Calculations on body-centered cubic molybdenum with r2SCAN meta-GGA yield a volume per atom of 16 Å3/atom. As measured, it has a volume of 15.59 Å³/atom (diffraction). With G0W0 from r²SCAN (with r²SCAN's spin-orbit coupling added), we obtain for X2 phase YSO a calculated smallest direct gap from G0W0 with spin-orbit coupling of 7.30 eV and a calculated G₀W₀+SOC gap difference Eg(direct) − Eg(fundamental) of 0.00 eV. With r²SCAN, for the best-conducting or the mean polarisation, we obtain for NbWMo in Fmm2 (remark: above a zero of ε1 at 2.30 eV that is too damped to count) a lowest plasmon resonance energy (max-conductivity or avg. polarization) of 10.88 eV. Calculations on Ti2WB2 (titanium tungsten boride) in P4/mbm with phonons alone in r²SCAN, at 300 K yield a mean free path of conduction electrons at 300 K with the r2SCAN meta-GGA of 8.7 nm. Calculations on Cu2ZnIn2S5 (copper zinc indium sulfide) in Cm with Boltzmann equation in r²SCAN yield a ratio of coherence conductivity κc to total lattice thermal conductivity κL at 300 K (BTE with the r2SCAN functional) of 1.65 %, a max-to-min anisotropy ratio of the phonon thermal conductivity at 300 K from r²SCAN BTE calculations of 1.12, a worst-direction phonon thermal conductivity kph at 300 K (Boltzmann transport, r2SCAN) of 7.78 W/(m·K), a ⟨Γ/ω⟩ (phonon BTE, r2SCAN, 300 K) of 2.14 % and a mean phonon thermal conductivity at 300 K calculated with the r2SCAN functional of 8.2 W/(m·K). Calculations on the (11-20) surface of LuYO2(O2) in P3m1 with r2SCAN meta-GGA (remark: perhaps lowered by a distortion) yield a specific surface energy of 1.2 J m⁻². With r²SCAN+rVV10, we obtain for NbBa3As3O in Pnma a ρ of 4.89 g/cm^3, an energy above the convex hull of competing phases of -48 meV atom⁻¹ and a cohesive energy of the solid of 4.88 eV/atom. Calculations on intermetallic TiPd2Al3 in P4/mmm with r2SCAN meta-GGA yield a heat of formation of -0.7 eV/atom. Calculations on In3VO6 (indium vanadium oxide) in Ia-3 with r2SCAN meta-GGA yield a heat of formation of -2.0 eV/atom. Calculations on stannite Cu2HgSnSe4 in I-42m with r2SCAN meta-GGA yield a magnetic moment of 0.0 Bohr magnetons per atom. Calculations on AgMg2GaSe4 in Pmn21 with r²SCAN+rVV10 yield a magnetic moment of 0.0 Bohr magnetons per atom. With r2SCAN meta-GGA, we obtain for intermetallic Co7Ni in Fm-3m a volume per atom of 11 Å3/atom. Calculations on Ti3GaO in Pm-3m with Meep, on r²SCAN yield a photomask dense-line image contrast of 91.5 % and a two-pitch best-focus delta of the mask of 13.8 nm. Calculations on BiInSe (bismuth indium selenide) in Pnma with G0W0 from r²SCAN, with spin-orbit coupling where it matters, averaged at 300 K, over all directions yield an average electron effective mass me* from G0W0 of 0.14 m₀. With full matrix elements in PBEsol, on HSE06's bands, we obtain for NaCd2InTe4 in I-42m a full-matrix-element electron mobility of 650 cm2/V·s. With HSE06 hybrid DFT, we obtain for Hg2BeTe3 (mercury beryllium telluride) in Cmc21 (temperature: 300) a HSE06 BTE lattice thermal conductivity κL in the best-conducting direction at 300 K of 1.53 W/(m·K), a HSE06-BTE average κ_lat at 300 K with no isotope scattering of 1.31 W/(m·K), a four-phonon scattering fraction for heat-carrying phonons at 300 K (BTE, HSE06) of 22.5 %, a κ-weighted median phonon MFP (HSE06, BTE, 300 K) of 131.6 nm, a HSE06 lattice thermal conductivity in the a direction at 300 K from the phonon BTE of 1.13 W/(m·K) and a phononic thermal conductivity κph parallel to the crystallographic b axis at 300 K from the BTE at the HSE06 level of 1.26 W/(m·K). Calculations on MgNb2O6 in Pbcn with r2SCAN meta-GGA yield a static dielectric constant ε0 of 22. When it is measured, the static permittivity is 21 (ceramic, 298 K). Calculations on Ba2VO4 (barium vanadium oxide) in P21/c with Meep, on r²SCAN with the gap of HSE06 yield an ER of the wire-grid polarizer (WGP) at 365 nm of 0.5 dB and a wire-grid polarizer transmittance at 365 nm of 94 %. With r²SCAN+rVV10, we obtain for chalcopyrite SnMgAs2 in I-42d a lattice thermal conductivity along the a axis at 300 K from the Boltzmann transport equation with r2SCAN of 12.90 W/(m·K), a κL along b at 300 K (r2SCAN, phonon BTE) of 12.90 W/(m·K), a lattice thermal conductivity along [001] at 300 K obtained by solving the BTE with r2SCAN force constants of 13.43 W/(m·K), a κ-weighted median phonon MFP (r2SCAN, BTE, 300 K) of 281.9 nm, an average lattice thermal conductivity κL at 300 K without isotope scattering (Boltzmann transport equation, r2SCAN) of 13.33 W/(m·K) and a r2SCAN BTE 4ph share of heat-carrying phonon scattering at T = 300 K of 10.7 %. Calculations on Rb2Sc2In2O7 (rubidium scandium indium oxide) in P-31m with r²SCAN with the gap of HSE06, with independent particles yield a largest principal static electronic refractive index n(0) of 1.91 and a Wemple–DiDomenico oscillator energy of 8.7 eV. Calculations on Sr4Tl2N (strontium thallium nitride) in I41/amd with r2SCAN meta-GGA yield a rigidity modulus of 24 GPa and an elastic modulus of 59 GPa. With r²SCAN+U, with HSE06's ε∞, we obtain for TaFeLaCaO6 in Pc a static dielectric constant ε0 of 25. With rev-vdW-DF2, we obtain for KAuS (potassium gold sulfide) in Cmcm a magnetic moment of 0.0 Bohr magnetons per atom. With r²SCAN+U, we obtain for orthorhombic CuSrO2 a heat of formation of -2.0 eV/atom.